Calculated properties

α-quartz silicon dioxide, biaxial ε∥ = +2.4%, (0001) plane by r2SCAN+D4 (remark: doubtful) => hole effective mass (harmonic mean over directions) 3.191 m_e
GeO3Zn2 (space group Cm) by RPBE (remark: doubtful) => hole effective mass (harmonic mean over directions) 2.453 m_e
LiNaNb2O6 (space group R3), under 3 GPa pressure by GGA-PBE => hole effective mass (harmonic mean over directions) 2.563 m_e
Zr2N2O (space group I4/mmm) by GGA-PBE (remark: doubtful) => hole effective mass (harmonic mean over directions) 0.626 m_e
AlN6Sc2Y3 (space group Cm), biaxial ε∥ = -0.8%, (100) plane by MACE-MPA-0 (machine-learned potential) => strain energy 1.951 meV/atom, mean in-plane stress σ∥ (positive = tensile) -3.071 GPa
ZrSSe (space group P63mc), on the lattice of MoSSe by LDA+SOC => calculated bandgap 0.00 eV [observed: ZrSSe (P-3m1): band gap = 1.46 eV (single crystal, n-type, approximate)]
AlLiO6Sn2 (space group R3) by GGA-PBEsol => ΔHf -2.11 eV per atom
CrFeRh2 (space group I4/mmm) by GGA-PBEsol (remark: doubtful) => ΔHf -0.05 eV per atom
CSiTi4 (space group Imma) by GGA-PBE => density of electronic states g(E) within roughly 0.4 eV on either side of the Fermi level 0.854 states/eV per atom
C2CrMo (space group P4/mmm) by GGA-PBE => density of electronic states g(E) within roughly 0.2 eV on either side of the Fermi level 0.514 states/eV per atom, average Fermi velocity 3.727 10⁵ m/s, degree of spin polarisation around EF 11.80 %, maximum spin magnetic moment on a single atom 1.955 μ_B
As2CrKS7 (space group C2) by HSE => maximum spin magnetic moment on a single atom 2.939 μ_B
HfSiC2 (space group P3m1) by GGA-PBEsol => volume per atom 12.9 Å3/atom
Ge2SSe (space group Pmn21) by DFT-LDA => minimum optical phonon frequency ω_min at the Γ point (imaginary modes negative) 41.14 cm⁻¹
TiAs (titanium arsenide) (space group P63/mmc) by PET-OMat-S (machine-learned potential) => ΔHf -0.92 eV per atom
HgI4Mg (space group P-4m2), biaxial ε∥ = -0.75%, (001) plane by PBE+D3(BJ) => volume per atom 39.6 Å3/atom
ilmenite nickel(II) titanate (space group R-3) by GGA-PBE (remark: doubtful) => me* 2.50 m_e
AlGa3N4 (space group Pm) by RPBE => calculated bandgap 2.20 eV [observed: AlGa3N4 (alloy, P63mc): band gap = 3.95 eV (film, 106 nm, 300 K, spectroscopic ellipsometry)]
Cl6PbSi (space group C2), under uniaxial strain of +2.4% in the [100] direction by MACE-MPA-0+D3(BJ) (machine-learned potential) => strain energy 0.503 meV/atom, σ (uniaxial, tension positive) 0.222 GPa
HfReS2Se2 (space group P3m1), +1.5% biaxial strain in the (0001) plane by PBE+D3(BJ) => ε⊥ (normal to the (0001) plane) -0.358 %
FeOF (iron oxyfluoride) (space group Pmn21), biaxial ε∥ = -3.6%, (001) plane by PBEsol+U => maximum spin magnetic moment on a single atom 4.208 μ_B [observed: unstrained FeOF (P42/mnm): ordered moment = 4.8 μB (for Fe, 4.2 K)]
trigonal barium disilicide, [11-20], [0001] shear strain component = +4.5% by GGA-PBE => density of electronic states g(E) within roughly 0.2 eV on either side of the Fermi level 0.336 states/eV per atom, strain energy 7.652 meV/atom, shearing stress 2.125 GPa
Cr3Re7 (space group P3m1) by r²SCAN => volume per atom 13.9 Å3/atom
MoSnTe4 (space group P3m1) by DFT-LDA (remark: doubtful: it includes the strain energy of another functional's geometry) => ΔHf 0.03 eV per atom
Sb2S3 (antimony sulfide) (space group R-3m), biaxial ε∥ = -1.2%, (0001) plane by PBE+D3(BJ) (remark: without LO-TO splitting) => top zone-centre optical mode 298 cm⁻¹